According to EAM (force field), TaWAl10 (space group P312) has an atomic volume of 16.8 A^3/atom.
At the PBE+U level, triclinic Li3Mn4FeO8 (space group No. 2) shows an atomic volume of 10.0 A^3/atom.
At the PBE+D3(BJ) level, AlB2As3 (space group P-3m1) (at 4.5 GPa) (remark: doubtful: the k-mesh, or the interpolation on it, may be too coarse) shows an atomic volume of 15.0 A^3/atom.
At the PBEsol level, LaSb5O12 (space group R-3m) (-2.4% biaxial strain in the (0001) plane) shows an atomic volume of 13.7 A^3/atom. Experimentally, unstrained LaSb5O12 (R-3m) has a volume of 13.96 Å³/atom (293 K, diffraction).
At the PBE level, tetragonal MoSiC2 (space group No. 115) shows an atomic volume of 11.8 A^3/atom.
According to PET-MAD-S 1.6 (machine-learned potential), orthorhombic PbPd2O3 (space group No. 65) has an atomic volume of 14.7 A^3/atom.
At the PBEsol level, rock-salt zirconium mononitride (space group No. 225) shows an atomic volume of 11.9 A^3/atom. In experiments on it, the volume is 11.99 Å³/atom (diffraction).
At the AM05 level, monoclinic Sc2InAlN4 (space group No. 8) (external pressure of 10 GPa) shows an atomic volume of 10.4 A^3/atom.
At the PET-OMAD-S (machine-learned potential) level, L11 PtCu (space group R-3m) (-1% biaxial strain in the (0001) plane) shows an atomic volume of 13.2 A^3/atom.
According to PBE, monoclinic AuCu5Sn6 (space group No. 12) (biaxially strained by +3% in the (010) plane) has an atomic volume of 20.6 A^3/atom.
According to PBEsol, α-tantalum hemicarbide (space group No. 164) (biaxially strained by -1% in the (0001) plane) has an atomic volume of 13.4 A^3/atom. As measured, unstrained Ta2C (P-3m1) has a volume of 13.77 Å³/atom (293 K, diffraction).
At the MACE-MPA-0 (machine-learned potential) level, rhombohedral PtPbSTe (space group No. 160) shows an atomic volume of 24.3 A^3/atom.
At the vdW-DF2 level, monoclinic Ga4Sb3Bi (space group No. 9) shows an atomic volume of 34.8 A^3/atom.
At the LAK level, tetragonal magnesia (space group No. 136) (-1% axial strain in the [001] direction) shows an atomic volume of 12.4 A^3/atom. In experiments on unstrained MgO (Fm-3m), the volume is 9.35 Å³/atom (300 K, diffraction).
According to PBEsol, hexagonal Y2F3Cl3 (space group No. 187) (remark: doubtful) has an atomic volume of 16.6 A^3/atom.
At the PET-OMat-S+D3(BJ) (machine-learned potential) level, orthorhombic ordered Ga0.75Al0.25As (space group No. 38) (-1.5% axial strain in the [001] direction) shows an atomic volume of 22.8 A^3/atom.